1. ordered W2Si0.25Ge0.75 (P422): DFT-PBEsol formation energy 0.15 eV/atom
2. Ca3SiO (Imma), -1% isotropic strain within the (001) plane: DFT-HSE06 V/N 20.5 Å³/atom [experiment: unstrained Ca3SiO (Pnma): volume 20.98 Å³/atom (diffraction)]
3. AgCuHgSnSe4 (I-4): PET-OMAD-S (machine-learned potential) V/N 25.6 Å³/atom
4. Sr3ZrAl2O9 (P-3m1): HSEsol V/N 11.6 Å³/atom
5. Cu2ZnIn2Se5 (Cm): AM05 theoretical energy gap 0.00 eV
6. beryllium monosulfide (P-3m1): PBEsol+D3 theoretical energy gap 4.97 eV [experiment: BeS (F-43m): band gap 5.5 eV]
7. ordered AlAs0.6Sb0.4 (Imm2): PET-MAD-S 1.6 (machine-learned potential) V/N 25.4 Å³/atom
8. calcium monoselenide (P6_3/mmc): DFT-r2SCAN crystal density 3.101 g/cm^3, ⟨d_NN⟩ 2.890 Å, mean bond length at the Ca site for 4-fold coordination 2.902 Å [experiment: CaSe (Fm-3m): density 3.8 g/cm³]